First-principles data

According to HSE06+D3(BJ), C6H22F4N2Sn (P-1, #2) has a computed band gap of 6.54 eV.
According to HISS, CoNi3 (I4/mmm, #139) has a density of states within about 0.2 eV of the Fermi level of 0.368 states/eV per atom, a spin polarisation near the Fermi level of -46.12 % and a largest spin moment on one atom of 2.249 μB. When CoNi3 (alloy, Fm-3m) is measured, the ordered moment is 1.9 μB (for Co, neutron diffuse scattering).
According to PBEsol, KHf3O2 (Immm, #71) has a volume of 17.0 Å³ per atom.
According to PBEsol, MnCoAl (I4mm, #107) has a density of states within about 0.2 eV of the Fermi level of 0.993 states/eV per atom, a mean Fermi velocity of 2.011 10⁵ m/s, a spin polarisation near the Fermi level of 40.40 %, a shear modulus (Hill average) of 87.89 GPa, a Young's modulus (Hill average) of 222.2 GPa and an elastic constant C11 of 238.4 GPa.
According to r2SCAN, Ca5Pt4 (C2/m, #12) (+1.5% (001) biaxial strain) has a computed band gap of 0.00 eV.
According to LDA, BaCaAl4O8 (Pm, #6) (-1.5% (100) biaxial strain) has a computed band gap of 4.26 eV.
At the PBEsol level, Sc4BiTe2Se (I4/mmm, #139) shows a formation energy of -1.15 eV per atom.
At the PBEsol+DMFT level, Y2Cr2C3 (C2/m, #12) shows a largest lasting moment of a d shell in the paramagnet of 0.237 μB, a largest instantaneous moment of a d shell of 1.873 μB and a mass enhancement of the quasiparticles of 1.184.
According to r2SCAN, LaCdPSe (R-3m) (on the lattice of LaCdPS) has a computed smallest direct gap of 0.895 eV.
According to LDA, Cr7Ga (I4/mmm, #139) has a density of states within about 0.2 eV of the Fermi level of 0.853 states/eV per atom and a largest spin moment on one atom of 0.000 μB.
At the BLYP+D3 level, Mg4CdHgS6 (P1, #1) (lattice fixed to that of Mg4CdHgSe6) (remark: doubtful) shows a hole mass (harmonic mean over directions) of 0.653 m_e.
At the PBEsol+SOC level, Na3Mn2BiO6 (C2/m, #12) (P = 15 GPa) shows a largest spin moment on one atom of 3.403 μB and a largest orbital moment on one atom, in size of 0.001 μB.